{"compound": "Cu2HfTe3", "space_group": "Imm2, #44", "method": "PET-OMat-S (machine-learned potential)", "average volume per atom [A^3/atom]": 29, "experiment": "Cu2HfTe3 (C2/m): volume 24.42 Å³/atom (diffraction)"}
{"compound": "HfCuIn", "space_group": "P-62m, #189", "method": "SevenNet-0 (machine-learned potential)", "remark": "doubtful: it relaxed to a cell whose proportions differ from the given one's by over 8%", "single-crystal elastic constant C44 [GPa]": 31.50, "polycrystalline Poisson's ratio ν (Hill average)": 0.425, "aggregate compressional wave velocity V_P [km s⁻¹]": 3.562, "polycrystalline transverse sound velocity [km s⁻¹]": 1.283, "Debye characteristic temperature from elastic data [K]": 164.9}
{"compound": "Ta4CoW5", "space_group": "P4/mmm", "method": "DFT (r2SCAN)", "mean density of states in a window of roughly ±0.2 eV centred on E_F [states/eV per atom]": 0.510, "spin polarization near the Fermi level [%]": 8.52, "largest local spin magnetic moment μ_spin [μB]": 1.810}
{"compound": "MnN", "space_group": "I4/mmm", "system": "+1% biaxial strain in the (100) plane", "method": "mBEEF", "net spin moment [μB/atom]": 0.0}
{"compound": "Hg2CuTi-type Ti2FeGa", "system": "+1.2% [111] uniaxial strain", "method": "SCAN", "mean density of states in a window of roughly ±0.2 eV centred on E_F [states/eV per atom]": 1.618, "average v_F [10⁵ m/s]": 1.525}
{"compound": "Zr2S", "space_group": "P63/mmc, #194", "method": "HSE12s", "average volume per atom [A^3/atom]": 20}
{"compound": "In4CuO7", "space_group": "C2/m, #12", "system": "under an applied pressure of 4 GPa", "method": "DFT (LDA)", "mean density of states in a window of roughly ±0.4 eV centred on E_F [states/eV per atom]": 0.079}
{"compound": "Mn2Rh3Ge", "space_group": "P-3m1, #164", "system": "under an applied pressure of 6 GPa", "method": "hybrid DFT (HSE06)", "mean density of states in a window of roughly ±0.2 eV centred on E_F [states/eV per atom]": 0.174, "spin polarization near the Fermi level [%]": 18.91, "largest local spin magnetic moment μ_spin [μB]": 4.143}
{"compound": "naphthalene", "space_group": "P21/c, #14", "system": "under an applied pressure of 0.5 GPa", "method": "HSE06+D3", "lattice parameter along the a axis [angstrom]": 7.741, "unit cell dimension b [angstrom]": 5.855, "cell length c [angstrom]": 7.982, "theoretical density [g cm⁻³]": 1.293, "nearest-neighbor distance averaged over all atoms [angstrom]": 1.119, "shortest H nearest-neighbour distance [angstrom]": 1.082, "experiment": "C10H8 (P21/c): a = 5.708, b = 9.068, c = 14.421 Å (single crystal, 173 K, single-crystal X-ray diffraction, on the paper's own axes)"}
{"compound": "Ba2UP2O10", "space_group": "C2/m, #12", "system": "under biaxial strain of +0.75% in the (100) plane", "method": "hybrid DFT (HSE06)", "lattice parameter along the a axis [angstrom]": 12.56, "unit cell dimension b [angstrom]": 5.545, "cell length c [angstrom]": 7.095, "theoretical density [g cm⁻³]": 5.065, "nearest-neighbor distance averaged over all atoms [angstrom]": 1.729, "shortest Ba nearest-neighbour distance [angstrom]": 2.646, "experiment": "Ba2UP2O10 (C2/m): a = 12.602, b = 5.388, c = 6.953 Å (293 K, X-ray diffraction, on the paper's own axes)"}
{"compound": "TiRu5Al4", "space_group": "P4/mmm, #123", "method": "PET-OMat-S (machine-learned potential)", "average volume per atom [A^3/atom]": 14}
{"compound": "TiMoHfO9", "space_group": "P4mm, #99", "system": "lattice parameters set to TiMoIrO9 values", "method": "r2SCAN+rVV10", "mean density of states in a window of roughly ±0.4 eV centred on E_F [states/eV per atom]": 0.305, "spin polarization near the Fermi level [%]": -83.00, "largest local spin magnetic moment μ_spin [μB]": 1.300}
{"compound": "CoPd", "space_group": "P4/nmm, #129", "method": "MACE-MPA-0 (machine-learned potential)", "average volume per atom [A^3/atom]": 13}
{"compound": "Ag2ReF6", "space_group": "P-3m1", "method": "PBEsol+SOC", "largest local spin magnetic moment μ_spin [μB]": 2.318, "largest orbital moment magnitude on any atom [μB]": 0.176}
{"compound": "W2CoCuAl4", "space_group": "R-3m, #166", "method": "vdW-DF-cx", "mean density of states in a window of roughly ±0.2 eV centred on E_F [states/eV per atom]": 0.809}
{"compound": "PbSiC2", "space_group": "R3m, #160", "method": "r2SCAN+rVV10", "average volume per atom [A^3/atom]": 15}